First-principles data

Task: estimate the r²SCAN+U result for layered lithium chromium oxide.
Answer: bulk elastic modulus 139 GPa
Experimentally, it has a bulk modulus of 161 GPa (powder, 300 K, synchrotron X-ray diffraction in a diamond anvil cell with neon).